First-principles data

GaLiS₂ (I-42d) by PET-OMat-S+D3(BJ) (machine-learned potential) -> volume 19 Å^3/atom; vs experiment: GaLiS2 (Pna21): volume = 20.01 Å³/atom (diffraction)
S (P3₂21), +0.75% strain applied along the [0001] axis by rVV10 (remark: doubtful: it relaxed to a cell whose proportions differ from the given one's by over 8%) -> calculated smallest direct gap 1.816 eV
CaY2InS (P4/mmm) by DFT-r2SCAN (remark: without LO-TO splitting) -> highest phonon wavenumber at q = 0 (without LO–TO splitting) 433 1/cm
AuCaAs (I4₁md) by DFT-PBEsol -> volume 23 Å^3/atom
Cd₄HgSSe₄ (R3m) by DFT-HSE06 -> volume 28 Å^3/atom
RhMo₇ (P4/mmm) by MACE-MPA-0 (machine-learned potential) -> second-order elastic constant C44 81.40 GPa, ν_VRH 0.369, isotropic aggregate VP 5.965 km/s, isotropic aggregate VS 2.717 km/s, Debye temperature from elastic constants 365.7 K
AgFeBa₂ (R3m) by DFT-HSE06 -> net spin moment 0.0 μB per atom
CuSrO₂ (P4/mmm), cell parameters taken from CaCuO₂ by DFT-PBEsol (remark: without LO-TO splitting) -> highest phonon wavenumber at q = 0 (without LO–TO splitting) 583 1/cm; vs experiment: unstrained CuSrO2 (Cmcm): highest zone-centre phonon = 580 cm⁻¹ (single crystal, polarized far-infrared reflectivity fit)
Cu₂Ir (Immm) by MACE-MPA-0 (machine-learned potential) -> shear modulus (VRH average) 55.47 GPa, Hill Young's modulus EH 151.3 GPa, ν_VRH 0.364, isotropic aggregate VP 4.361 km/s, isotropic aggregate VS 2.015 km/s, Debye temperature from elastic constants 287.9 K
Mo₂Ti₃ (R-3m), under biaxial strain of +2% in the (0001) plane, other dimensions fixed by HISS -> lowest ω_opt(Γ) (< 0 if imaginary) 107.0 1/cm
Mo₂Nb₃HfN₆ (P3m1) by DFT-r2SCAN -> basal-plane ρe-ph at 300 K 68.23 uOhm cm, ρc (phonon-limited, 300 K) 2156 uOhm cm, total EPC strength λ 1.455, electron MFP at 300 K 1.810 nm
SnAlMn (Pnma), biaxial ε∥ = +1.6%, (001) plane by DFT-HSE06 -> unit cell dimension a 6.614 Å, b-axis length 3.280 Å, unit-cell parameter c 8.474 Å, density 7.248 g cm⁻³, ⟨dNN⟩ 2.608 Å, d_min(Mn–first shell) 2.591 Å
In₃PAs₂ (Pmm2) by DFT-r2SCAN (remark: without LO-TO splitting) -> highest phonon wavenumber at q = 0 (without LO–TO splitting) 321 1/cm
Sn₄S₆TeSe (P1) by r²SCAN+D3(BJ) (remark: doubtful) -> hole effective mass mh* harmonically averaged over directions 0.785 mₑ
Sb₄GaNAs₄ (I-4) by SG4 -> density of electronic states g(E) within roughly 0.2 eV on either side of the Fermi level 0.268 states/eV per atom
VWNb₂C₄ (P3m1) by DFT-PBEsol (remark: without LO-TO splitting) -> highest phonon wavenumber at q = 0 (without LO–TO splitting) 716 1/cm
SnGe₃Si₂N₈ (R3m) by PET-OMat-S (machine-learned potential) -> incompressibility 224 GPa
V₂ZrCaO₈ (I-4m2) by DFT-HSE06 -> calculated smallest direct gap 3.994 eV
Al₄CoIr₂ (R-3m) by DFT-r2SCAN -> volume 14 Å^3/atom
Zn₂Cd₃S₃Se₂ (R3m) by PET-OMat-S (machine-learned potential) -> incompressibility 54 GPa
Ru₂TiY (P4/mmm) by DFT-r2SCAN -> volume 17 Å^3/atom
PbIr₂Ge (P-6m2) by r²SCAN+SOC -> volume 19 Å^3/atom
AgPtCa₆ (Amm2), +2.25% strain applied along the [010] axis by DFT-r2SCAN -> lowest ω_opt(Γ) (< 0 if imaginary) 55.99 1/cm
AlAuPd₂ (P4/mmm) by DFT-r2SCAN -> ΔEf -0.6 eV/atom